Calculated properties

Q: What does PBEsol give for Cd₄ZnO₅ in R3̄m, No. 166?
A: The formation energy is -1.12 eV atom⁻¹.

Q: What does PBE+U give for Y₂Co₂Al₂O₉ in Pbam, No. 55?
A: The a-axis lattice constant is 7.298 Å, the lattice parameter b is 8.680 Å and the c lattice constant is 5.835 Å.

Q: What does PBE+SOC give for a free-standing 2D crystal of thallous oxide (Tl₂O) (both in-plane lattice constants changed by -3%)?
A: The IP is 4.64 eV.

As measured, CuAlCl4 (P-42c) has an optical gap of 4.39 eV (powder, diffuse reflectance).
Q: What does PBEsol0 give for alpha-cuprous aluminum chloride?
A: The calculated lowest direct band-gap energy E_dir is 5.297 eV.

Task: estimate the PBE+U result for RbNiFeF₆ in C2/c, No. 15.
Answer: average volume per atom 15.8 Å3/atom

Task: estimate the PET-OMat-S (machine-learned potential) result for W₂V₅N₇ in P6̄m2, No. 187.
Answer: average volume per atom 9.2 Å3/atom

Task: estimate the PBE result for PtRuGeSi in Pm, No. 6 (remark: doubtful).
Answer: density of states N(E) averaged over approximately E_F ± 0.2 eV 0.161 states/eV per atom

Q: What does PBEsol give for Zn₂SSe in P4/mmm, No. 123?
A: The D_calc is 5.858 g cm⁻³, the average nearest-neighbor distance is 2.574 Å, the a-axis lattice constant is 3.641 Å, the c lattice constant is 5.171 Å and the average distance from the Zn site to its 6 nearest neighbors is 2.578 Å.

Task: estimate the PET-MAD-S 1.6 (machine-learned potential) result for TiTaN₂ in P3m1, No. 156 ((0001)-plane biaxial strain: +2.4%).
Answer: average volume per atom 12.7 Å3/atom

Q: What does r2SCAN give for HfZrB₂ in P4/mmm, No. 123?
A: The formation energy is -0.45 eV atom⁻¹.

Q: What does PBEsol give for Bi₂RuFeO₆ in R3, No. 146?
A: The density of states N(E) averaged over approximately E_F ± 0.2 eV is 0.675 states/eV per atom, the spin polarization near the Fermi level is 21.64 % and the maximum atom-resolved spin moment is 3.599 μ_B.

Task: estimate the r2SCAN result for copper(I) aluminate (CuAlO₂) in R3m, No. 160 (remark: doubtful: it includes the strain energy of another functional's geometry).
Answer: formation energy -1.81 eV atom⁻¹

Q: What does rev-vdW-DF2 give for Ge4SSe2Te in Pm?
A: The formation energy is -0.22 eV atom⁻¹.

Q: What does PBEsol give for GeSi₃C₄ in Cm, No. 8?
A: The density of states N(E) averaged over approximately E_F ± 0.2 eV is 0.164 states/eV per atom.

In the lab, TiRh (phase not stated) shows a formation enthalpy of -143 kJ/mol, or -0.741 eV/atom (calorimetry at 1400 K, high-temperature mixing calorimetry).
Task: estimate the PBEsol result for TiRh in P6̄m2, No. 187.
Answer: formation energy -0.46 eV atom⁻¹

Q: What does GW (G₀W₀@PBEsol) give for Al₃InN₄ in Cm, No. 8?
A: The calculated lowest direct band-gap energy E_dir is 3.619 eV.

Q: What does r2SCAN give for IrCoAl₂ in Fm3̄m, No. 225?
A: The density of states N(E) averaged over approximately E_F ± 0.2 eV is 0.409 states/eV per atom and the Fermi-surface average of v_F is 3.357 10⁵ m/s.

Q: What does PBEsol give for lanthanum polyphosphate (LaP₃O₉) in C222₁, No. 20 (remark: doubtful)?
A: The electron effective mass m* is 6.67 m_e.

Task: estimate the rigid-ion Morse (force field) result for BaSrZr₂O₆ in R3m, No. 160 ((0001)-plane biaxial strain: +2.25%) (remark: doubtful).
Answer: strain energy E_s 13.20 meV atom⁻¹ and mean biaxial stress (tension positive) 6.300 GPa

Task: estimate the GFN1-xTB (tight binding) result for WMo3S4Se4 in P3m1 (+1% biaxial strain in the (0001) plane) (remark: doubtful: it relaxed to a cell whose proportions differ from the given one's by over 8%).
Answer: average volume per atom 18.9 Å3/atom

Q: What does MACE-MPA-0+D3(BJ) (machine-learned potential) give for Mo₄SeS₇ in Cm, No. 8 ((001)-plane biaxial strain: +2.25%) (remark: doubtful: this method may have relaxed the cell to another structure than the given one)?
A: The strain energy E_s is 3.527 meV atom⁻¹ and the mean biaxial stress (tension positive) is 2.645 GPa.

Task: estimate the LDA result for 4H-elemental silver in P6₃/mmc, No. 194 ((0001)-plane biaxial strain: +2.4%).
Answer: density of states N(E) averaged over approximately E_F ± 0.2 eV 0.274 states/eV per atom and Fermi-surface average of v_F 13.43 10⁵ m/s

Q: What does PET-MAD-S 1.6 (machine-learned potential) give for GaHfN2F in P-6m2?
A: The compression modulus is 187 GPa.

Q: What does LDA give for molybdenum monoarsenide (MoAs) in I4₁md, No. 109?
A: The density of states N(E) averaged over approximately E_F ± 0.2 eV is 0.696 states/eV per atom and the Fermi-surface average of v_F is 3.498 10⁵ m/s.

Task: estimate the MACE-MPA-0 (machine-learned potential) result for Pb₂NbSnO₆ in Pmm2, No. 25.
Answer: average volume per atom 16.1 Å3/atom

Q: What does r²SCAN0 give for InAl₂Sb₃ in P1, No. 1 (+4.5% strain along [001], no Poisson relaxation)?
A: The calculated lowest direct band-gap energy E_dir is 1.977 eV.

Experiment gives PtZr (Pm-3m) a = 3.31 Å.
Task: estimate the PBEsol result for PtZr in Pm-3m.
Answer: D_calc 13.09 g cm⁻³, average nearest-neighbor distance 2.868 Å, a-axis lattice constant 3.311 Å and average distance from the Pt site to its 8 nearest neighbors 2.868 Å

Task: estimate the PBE result for SrAl₂TiO₆ in Imm2, No. 44.
Answer: formation energy -2.83 eV atom⁻¹

Q: What does PBEsol give for Ga₂ZnSnO₆ in P6̄m2, No. 187?
A: The average volume per atom is 11.5 Å3/atom.

Task: estimate the PBEsol result for MgCuP in Pnma, No. 62 (remark: without LO-TO splitting).
Answer: highest Γ-point phonon frequency 337 cm-1

Q: What does PBEsol give for Ti2PdZn in P4/mmm (-1% biaxial strain in the (001) plane)?
A: The a-axis lattice constant is 3.157 Å, the c lattice constant is 6.038 Å, the D_calc is 7.381 g cm⁻³, the average nearest-neighbor distance is 2.691 Å, the shortest center-to-vertex distance in the Zn coordination polyhedron is 2.686 Å and the maximum first-shell bond length around zinc is 3.157 Å.

Experiment gives Ru2Ge3 (P-4c2) a volume of 14.76 Å³/atom (diffraction).
Task: estimate the LDA result for Ru₂Ge₃ in P4̄c2, No. 116.
Answer: average volume per atom 14.7 Å3/atom